Computed values

We ran AM05 on Au₂Ca₂Cu in Immm (remark: doubtful: it relaxed to a cell whose proportions differ from the given one's by over 8%) and found that its density of states N(E) averaged over approximately E_F ± 0.2 eV is 0.413 states/eV per atom.
We ran PBEsol on a neutral vacancy on the Fe sublattice (8-fold site) in Fe₄GaTi₃ in P4/mmm (32 atoms/cell) and found that its mean radial displacement of the defect's first coordination shell (positive outward) is -0.019 Å and its largest host-atom relaxation distance is 0.046 Å.
When a neutral interstitial Li atom in B₂MnO₆Ti in R-3 (40 atoms/cell) is calculated with r²SCAN+rVV10, the net magnetic moment of the simulation cell (spin only) is 21 μ_B and the maximum spin magnetic moment on a single atom is 4.362 μ_B.
When a neutral As vacancy in La2PdAs in Cmcm (32-atom cell, from the pure elements) is calculated with PET-OMat-S (machine-learned potential), the formation enthalpy is 3.47 eV.
We ran rVV10 on a Pt substitutional on Si in Nb₃Si₂ in P4/mbm (1 out of 12) and found that its density of states N(E) averaged over approximately E_F ± 0.4 eV is 0.518 states/eV per atom.
When Si substituting for Ge (3-fold site) in Co2Hf3Ge4 in C2/m (1 in 16) is calculated with PBEsol, the energy of substitution is -0.57 eV.
When Al₂Fe₃Si in P6₃/mmc is calculated with PBEsol, the elastic constant C13 is 100.3 GPa, the elastic constant C33 is 384.2 GPa, the elastic constant C44 is 70.04 GPa, the maximum spin magnetic moment on a single atom is 1.466 μ_B, the Poisson's ratio (Hill) is 0.285 and the speed of sound (longitudinal, polycrystalline) is 7.399 km s⁻¹.
We ran LDA on the BiGaPt₂Zr₂ (110) surface in I-42d (11.2 Å thin film) and found that its workfunction is 4.20 eV.
When Hf4InGaN2 in P-6m2 is calculated with PBEsol, the formation energy per atom is -1.18 eV per atom.
We ran r²SCAN on a neutral vacancy on the C sublattice (site 3 of 3) in C₅FTi₆ in C2/m (pure-element reservoirs, 36-atom supercell) and found that its formation enthalpy is 2.03 eV.
When a neutral vacancy on the Ni sublattice (site 1 of 4) in Hf₂Ni₉Sn in P4/mmm (pure-element reservoirs, 48-atom supercell) is calculated with SevenNet-0 (machine-learned potential), the formation enthalpy is 0.78 eV.
When the ordered LiBr₀.₅I₀.₅ (110) surface in I-42d (6.4 Å thin film) is calculated with r²SCAN, the surface energy per unit area is 0.18 J m⁻².
When an Au substitutional on Si in chalcopyrite As₂MgSi in I-42d (dopant: Au, 6.25%) is calculated with HSE06, the calculated largest E_g near the Fermi energy is 0.785 eV, the calculated energy separation between the highest filled and lowest empty states is 0.000 eV and the maximum spin magnetic moment on a single atom is 0.092 μ_B. Experimentally, undoped As2MgSi (I-42d) has a band gap of 1.83 eV.
We ran HSE06 on CsNa₂S₄Ta in I-42m and found that its cell parameter a is 7.271 Å, its lattice parameter c is 9.086 Å, its density ρ is 3.375 g/cm3, its nearest-neighbor distance averaged over all atoms is 2.573 Å and its shortest interatomic distance d_min is 2.277 Å.
We ran HSE06 on the In₆LaRh₄ (100) surface in I-42m (10.3 Å thin film) and found that its density of states N(E) averaged over approximately E_F ± 0.2 eV is 0.470 states/eV per atom.
We ran HSE06+D3(BJ) on HfMo₂S₆ in P-31m and found that its calculated energy band gap is 0.00 eV.
When the (110) surface of Ti4MoBi in C2/m (12.9 Å film) is calculated with r²SCAN, the nearest-neighbor distance averaged over all atoms is 2.651 Å, the separation of the film's two opposite outermost atomic planes is 12.40 Å and the shortest interatomic distance d_min is 2.366 Å.
When the delafossite AlCuO₂ (11-20) surface in R-3m (10.0 Å thin film) is calculated with HSE06, the nearest-neighbor distance averaged over all atoms is 1.835 Å, the separation of the film's two opposite outermost atomic planes is 8.711 Å and the shortest interatomic distance d_min is 1.756 Å.
When Al₂In₃Ti₃ in P-62m is calculated with AM05, the density of states N(E) averaged over approximately E_F ± 0.2 eV is 0.879 states/eV per atom.
We ran r²SCAN on an In substitutional on Sn (site 2 of 6) in GeSi₂Sn₃ in Cm (1 out of 18) and found that its calculated largest E_g near the Fermi energy is 0.313 eV and its calculated energy separation between the highest filled and lowest empty states is 0.000 eV.
When a two-dimensional (2D) nanosheet of Ta₅Te₂ is calculated with HSE06, the density of states N(E) averaged over approximately E_F ± 0.4 eV is 0.475 states/eV per atom.
When the Ir₂MgZn₆ (11-20) surface in R-3m (14.6 Å thin film) is calculated with r²SCAN, the workfunction is 3.99 eV.
We ran r²SCAN on CdCuY in P-62m and found that its formation energy per atom is -0.34 eV per atom.
We ran r²SCAN on Te₃Ti in P2₁/m and found that its calculated energy band gap is 0.00 eV.
When a C substitutional on S (site 3 of 3) in PdS₆Ta₂ in C2/m (1 out of 18) is calculated with r²SCAN-L (remark: doubtful: it includes the strain energy of another functional's geometry), the energy of substitution is 3.89 eV.
When MgSiO3 post-perovskite in Cmcm is calculated with revPBE0, the calculated largest E_g near the Fermi energy is 7.907 eV and the calculated energy separation between the highest filled and lowest empty states is 7.907 eV. Measurements on MgSiO3 (enstatite, Pbca) find a band gap of 8.8 eV (300 K, normal-incidence specular reflectance).
We ran LDA on a Be substitutional on Pt in Cu3Au-type Pt₃Sn (dopant: Be, 4.17%) and found that its density of states N(E) averaged over approximately E_F ± 0.4 eV is 0.329 states/eV per atom.
When a neutral As-on-Al antisite (next to 1 N) in Al4NPAs2 in Pmm2 (32-atom cell, from the pure elements) is calculated with PBEsol, the formation enthalpy is 2.29 eV.
When HfSTe in Pm is calculated with HSE06+D3(BJ) (remark: doubtful: the smearing may have much effect on the result), the calculated energy band gap is 0.00 eV.
When the AlNbTiW (110) surface in F-43m (6.7 Å thin film) is calculated with PET-OMat-S (machine-learned potential), the surface energy per unit area is 2.11 J m⁻².
We ran r²SCAN+D3(BJ) on the BaS₃Sn (010) surface in Pnma (3.9 Å thin film) and found that its electron affinity (EA) is 3.56 eV.
When an Ag substitutional on As in famatinite-type AsCu₃Se₄ (1 out of 4) is calculated with PBEsol, the density of states N(E) averaged over approximately E_F ± 0.4 eV is 0.485 states/eV per atom.